According to DFT (PBEsol), Pt2Pd2GeSi3 in Pm has a V/N of 15.1 Å³/atom.

According to PBE+D3(BJ), niobium diselenide (NbSe$_{2}$) in P6$_{3}$/mmc, no. 194 has a V/N of 20.6 Å³/atom. Experimentally, it has a volume of 21.44 Å³/atom (diffraction).

At the DFT (PBE) level, BaHfO$_{2}$F$_{2}$ in R3m, no. 160 (at 4.5 GPa) shows a V/N of 14.4 Å³/atom.

According to DFT (PBEsol), Lu$_{2}$YSc$_{3}$O$_{9}$ in P3m1, no. 156 (-3% biaxial strain in the (0001) plane) has a V/N of 11.5 Å³/atom.

At the DFT (PBE) level, Ag2Te in F-43m (at 1 GPa) shows a V/N of 24.0 Å³/atom. Experimentally, Ag2Te (P21/c) at ambient pressure has a volume of 22.58 Å³/atom (295 K, diffraction).

According to CHGNet 0.3.0 (machine-learned potential), A15 trimolybdenum silicide has a V/N of 14.9 Å³/atom. Experimentally, Mo3Si (Pm-3n) has a volume of 14.64 Å³/atom (diffraction).

According to PET-MAD-S 1.6 (machine-learned potential), WTeO$_{6}$ in Pmm2, no. 25 has a V/N of 13.7 Å³/atom.

According to PET-OMAD-S (machine-learned potential), Hf$_{2}$Zr$_{4}$C$_{3}$N$_{3}$ in C2/m, no. 12 (-1.2% biaxial strain in the (100) plane) has a V/N of 11.9 Å³/atom.

According to PET-OMat-S (machine-learned potential), YSc6N7 in R-3m (-1% biaxial strain in the (0001) plane) has a V/N of 11.8 Å³/atom.

At the DFT-LDA level, anti-rutile dititanium nitride (-1.5% uniaxial strain along [100]) shows a V/N of 11.8 Å³/atom. In the lab, unstrained Ti2N (P42/mnm) shows a volume of 12.37 Å³/atom (diffraction).

At the SevenNet-l3i5 (machine-learned potential) level, YSbTeSe in R3m, no. 160 shows a V/N of 29.5 Å³/atom.

According to DFT (PBE), CaGeO3 perovskite in Pnma has a V/N of 10.8 Å³/atom. In experiments on it, the volume is 10.32 Å³/atom (diffraction).

At the PBE+D4 level, Cu2NCl in C2 shows a V/N of 14.6 Å³/atom.

At the r2SCAN meta-GGA level, W3GeSi5 in Fmm2 (-2% uniaxial strain along [001]) shows a V/N of 13.5 Å³/atom.

At the PET-OMat-S (machine-learned potential) level, cubic CuRh$_{2}$O$_{4}$ (-1.5% uniaxial strain along [110]) shows a V/N of 11.2 Å³/atom. Measurements on unstrained CuRh2O4 (I41/amd) find a volume of 10.76 Å³/atom (295 K, diffraction).

At the MACE-MPA-0 (machine-learned potential) level, Li$_{4}$Cu$_{2}$GeSb in P$\bar{4}$m2, no. 115 (+2.4% biaxial strain in the (100) plane) shows a V/N of 15.2 Å³/atom.